Compound	Symmetry	System	experimental value	Theory	Volume [Å^3/atom]
tetragonal Cs₄Sb₂IBr₂Cl₉	I4̄m2, tetragonal	-	-	r²SCAN	34.5
monoclinic Cu₂Be₂GeO₅	P2₁/m, monoclinic	-	-	r²SCAN	9.1
Mn3Ti2TcO9	P3c1	-	-	r2SCAN+U	10.8
trigonal Hf₈Mo₈Te₃₅	P3̄, trigonal	spin polarisation off	-	r2SCAN+rVV10	29.4
FeCoNi4	Pmmm	-	-	r²SCAN	10.7
monoclinic Ti₂SeS₂	C2/m, monoclinic	-	-	HSE06+D3	17.1
Ni3VO5	P-1	-	-	r2SCAN+U	10.0
MnF2	R-3m	-	MnF2 (P42/mnm): volume 13.10 Å³/atom (diffraction)	r2SCAN+U	14.3
orthorhombic NaAlTe₂	I222, orthorhombic	-	-	r²SCAN	38.6
monoclinic Au₄S	Pm, monoclinic	-	-	r2SCAN+rVV10	19.5
ThFe2B2	I4/mmm	-	-	r²SCAN	13.0
orthorhombic KBaBi₂MnFe₃O₁₀	Pmm2, orthorhombic	-	-	r²SCAN	13.2
trigonal Ba₃YN₃	P3̄, trigonal	-	-	r²SCAN	25.9
rhombohedral TaNb₂C₃	R3m, rhombohedral	-	-	r²SCAN	11.2
strontianite (strontium carbonate)	-	-	volume 12.95 Å³/atom (diffraction)	r²SCAN	12.9
orthorhombic FeRuP	Pnma, orthorhombic	-	-	r²SCAN	13.0